crystal & space group & case & theory & remark & result & measured \\
\hline
Zr$_{3}$NbMo$_{2}$N$_{6}$ (zirconium niobium molybdenum nitride) & Cm & +1% (010) biaxial strain, out-of-plane dimension fixed & r2SCAN & - & mean density of states in a window of roughly ±0.4 eV centred on E$_{F}$ 0.238 states/eV per atom; E(ε) − E(0) 4.497 meV/atom; mean in-plane normal stress in the tension-positive convention 6.452 GPa & - \\
Ba2TiSnO6 & Pmm2 & - & PBEsol & - & volume per atom 13.4 Å³/atom & - \\
K$_{2}$CdSe$_{2}$O$_{6}$ & R$\bar{3}$m & biaxial ε$_{∥}$ = -1%, (0001) plane & PBE & - & lattice parameter along the a axis 5.739 Å; unit cell dimension c 19.53 Å; calculated density 3.974 g/cm3; average nearest-neighbor distance 1.991 Å; shortest O–X distance (X in the first shell) 1.726 Å; distance from O to its farthest first-shell neighbor 1.726 Å & unstrained K2CdSe2O6 (R-3m): a = 5.697, c = 18.949 Å (298 K, diffraction) \\
BiRuO3 & R3c & - & CHGNet 0.3.0 (machine-learned potential) & doubtful: it relaxed to a cell whose proportions differ from the given one's by over 8% & VRH shear modulus G 22.31 GPa; aggregate Young's modulus Y (VRH) 63.21 GPa; elastic tensor component C$_{11}$ 185.3 GPa; elastic tensor component C$_{12}$ 151.2 GPa; elastic tensor component C$_{13}$ 101.4 GPa; elastic tensor component C$_{33}$ 125.3 GPa & - \\
Zr3Fe3Ge2Si10 & P2 & - & PBE & - & maximum local spin moment 1.220 μ_B & - \\
GeSiO4 & Cc & +1% biaxial strain in the (100) plane & BLYP & - & calculated lowest direct band-gap energy E$_{dir}$ 4.679 eV & - \\
HfTi$_{7}$Si$_{8}$ (hafnium titanium silicide) & Cm & uniaxially strained by -1.6% along [010] & PET-OMat-S (machine-learned potential) & - & volume per atom 15.2 Å³/atom & - \\
PbI$_{2}$ (lead iodide) & - & 2D slab, biaxial strain ε$_{∥}$ = +2% & TPSS & without LO-TO splitting & maximum zone-center phonon frequency (no LO-TO splitting) 112 cm-1 & - \\
GaSe (gallium selenide) & P6$_{3}$/mmc & +3% (11$\bar{2}$0) biaxial strain, out-of-plane dimension fixed & MS2 & - & mean density of states in a window of roughly ±0.2 eV centred on E$_{F}$ 0.313 states/eV per atom & - \\
delafossite CuInO$_{2}$ & R$\bar{3}$m & - & SevenNet-l3i5 (machine-learned potential) & - & formation enthalpy -1.15 eV atom⁻¹ & - \\
Pb$_{2}$AlTaO$_{6}$ (lead aluminum tantalum oxide) & P4/mmm & - & r2SCAN & - & calculated lowest direct band-gap energy E$_{dir}$ 1.865 eV & - \\
BaSrTi$_{2}$O$_{6}$ (barium strontium titanium oxide) & Amm2 & - & r2SCAN & doubtful & harmonic average of the effective mass of holes over crystal directions 1.223 mₑ & - \\
GeSi$_{5}$N$_{8}$ & I$\bar{4}$ & uniaxially strained by +1.5% along [110] & LDA & - & E(ε) − E(0) 2.492 meV/atom; axial stress under uniaxial loading (tensile positive) 5.656 GPa & - \\
Au2HgSnSe4 & I-42m & - & PBEsol & - & volume per atom 27.2 Å³/atom & - \\
Mo$_{4}$GaTe$_{8}$ (molybdenum gallium telluride) & F$\bar{4}$3m & - & PET-OMat-S (machine-learned potential) & without LO-TO splitting & maximum zone-center phonon frequency (no LO-TO splitting) 269 cm-1 & - \\
In$_{6}$AlAs$_{7}$ (indium aluminum arsenide) & Cm & uniaxially strained by +1.6% along [100] & HSE03 & - & calculated VBM–CBM gap 0.45 eV & - \\
MgHgS$_{2}$ (magnesium mercury sulfide) & R3m & - & PBEsol & - & formation enthalpy -0.79 eV atom⁻¹ & - \\
Mg3SSeTe & Imm2 & - & PBE & without LO-TO splitting & maximum zone-center phonon frequency (no LO-TO splitting) 332 cm-1 & - \\
W$_{2}$MoCrC$_{4}$ (tungsten molybdenum chromium carbide) & Pmm2 & - & LAK & doubtful: it includes the strain energy of another functional's geometry & formation enthalpy 0.03 eV atom⁻¹ & - \\
Fe-Pd-Ni compound Fe$_{6}$PdNi & P4/mmm & biaxial ε$_{∥}$ = -1.5%, (001) plane & PBEsol & - & spin polarization near the Fermi level -62.36 %; maximum local spin moment 2.716 μ_B; E(ε) − E(0) 0.871 meV/atom; mean in-plane normal stress in the tension-positive convention -0.609 GPa & - \\
MgZn$_{2}$O$_{3}$ (magnesium zinc oxide) & Cm & +2% (010) biaxial strain, out-of-plane dimension fixed & MACE-MPA-0+D3(BJ) (machine-learned potential) & - & E(ε) − E(0) 8.476 meV/atom; mean in-plane normal stress in the tension-positive convention 5.387 GPa & - \\
PbCaTa$_{2}$O$_{6}$ (lead calcium tantalum oxide) & I$\bar{4}$2m & - & PBEsol & - & mean density of states in a window of roughly ±0.2 eV centred on E$_{F}$ 0.331 states/eV per atom & - \\
Cr$_{2}$FeRuN (chromium iron ruthenium nitride) & P4/mmm & - & PBEsol & - & bulk elastic modulus 317 GPa & - \\
Sr$_{2}$TiNbO$_{6}$ (strontium titanium niobium oxide) & P4/mmm & +3% (001) biaxial strain, out-of-plane dimension fixed & r2SCAN & - & calculated VBM–CBM gap 0.00 eV & - \\